First-principles data

## monoclinic ordered Cd$_{0.5}$Zn$_{0.5}$S in Cm, No. 8
HSE06 hybrid DFT results
lattice constant a: 13.23 Å
lattice constant b: 3.977 Å
lattice constant c: 6.959 Å
density: 4.453 g/cm³
mean distance to the nearest neighbour: 2.399 Å
β of the conventional cell: 99.71 °

## tetragonal Mo$_{3}$B$_{2}$ in P4/mbm, No. 127, Sc$_{\mathrm{Mo}}$ defect (6-fold site), 1-in-18 replacement
r2SCAN meta-GGA results
lattice constant a: 6.013 Å
lattice constant c: 3.170 Å
mean distance from the doped site to its 6 nearest neighbours: 2.425 Å
change in volume per atom: 0.861 %

## rhombohedral ordered Sc$_{0.4}$In$_{0.4}$Ga$_{0.2}$N in R$\bar{3}$m, No. 166
HSE06 hybrid DFT results
lattice constant a: 3.197 Å
lattice constant c: 38.51 Å

## GaGe$_{2}$Bi, (110)-cut slab, film thickness ~8 Å
DFT (PBEsol) results
lattice constant a: 7.396 Å
lattice constant b: 7.396 Å
mean distance to the nearest neighbour: 2.531 Å
height between the outermost atoms: 7.273 Å

## rhombohedral Zr$_{17}$ZnO$_{18}$ in R3, No. 146
r2SCAN meta-GGA results
lattice constant a: 9.171 Å
lattice constant c: 19.10 Å

## W2Ru5Co in Amm2
r2SCAN meta-GGA results
lattice constant a: 4.290 Å
lattice constant b: 5.421 Å
lattice constant c: 9.379 Å

## monoclinic CrHg$_{5}$O$_{6}$ in C2/c, No. 15
r2SCAN meta-GGA results
lattice constant a: 11.30 Å
lattice constant b: 11.82 Å
lattice constant c: 6.671 Å
lab value: a = 11.274, b = 11.669, c = 6.603 Å (crystal structure determination, on the paper's own axes)

## Hf3Zr9O4 in R32, F substituting for O (next to 3 Hf and 3 Zr), 1 in 8
r2SCAN meta-GGA results
lattice constant a: 5.646 Å
lattice constant c: 31.09 Å
mean distance from the doped site to its 6 nearest neighbours: 2.343 Å
change in volume per atom: 0.657 %

## Sn7GeSi6 in R3m, In substituting for Sn (site 6 of 7), 1 in 21
r2SCAN meta-GGA results
lattice constant a: 4.229 Å
lattice constant c: 74.09 Å
mean distance from the doped site to its 4 nearest neighbours: 2.682 Å
change in volume per atom: -0.348 %

## hexagonal MgZn$_{2}$S$_{3}$ in P6$_{3}$mc, No. 186
r2SCAN meta-GGA results
lattice constant a: 3.869 Å
lattice constant c: 19.05 Å

## cubic Sr$_{2}$AlNbO$_{6}$ in Fm$\bar{3}$m, No. 225, Se$_{\mathrm{Al}}$ defect, 1-in-4 replacement
DFT (PBEsol) results
lattice constant a: 7.837 Å
mean distance from the doped site to its 6 nearest neighbours: 2.008 Å
change in volume per atom: 2.807 %

## hexagonal IrAl$_{3}$ in P6$_{3}$/mmc, No. 194, Pt$_{\mathrm{Ir}}$ defect, x_Pt = 12.5%
r2SCAN meta-GGA results
lattice constant a: 4.279 Å
lattice constant c: 7.736 Å
mean distance from the doped site to its 11 nearest neighbours: 2.693 Å
change in volume per atom: 0.302 %

## tetragonal Sr$_{2}$Mg$_{4}$InGe$_{3}$ in P$\bar{4}$m2, No. 115
r2SCAN meta-GGA results
lattice constant a: 4.574 Å
lattice constant c: 11.64 Å

## hexagonal MgLaSn in P6$_{3}$/mmc, No. 194, As$_{\mathrm{Sn}}$ defect, 1-in-12 replacement
r2SCAN meta-GGA results
lattice constant a: 4.796 Å
lattice constant c: 17.09 Å
mean distance from the doped site to its 3 nearest neighbours: 2.746 Å
change in volume per atom: -1.016 %

## rhombohedral ordered Cd$_{0.25}$Hg$_{0.75}$Te in R3m, No. 160, In$_{\mathrm{Hg}}$ defect (site 2 of 3), 1-in-12 replacement
r2SCAN meta-GGA results
lattice constant a: 4.686 Å
lattice constant c: 45.21 Å
mean distance from the doped site to its 4 nearest neighbours: 2.858 Å
change in volume per atom: 1.024 %

## Bi2SSe2 in C2/m, Sn substituting for Bi, 1 in 14
r2SCAN meta-GGA results
lattice constant a: 7.140 Å
lattice constant b: 12.49 Å
lattice constant c: 4.065 Å
mean distance from the doped site to its 6 nearest neighbours: 2.809 Å
change in volume per atom: -1.213 %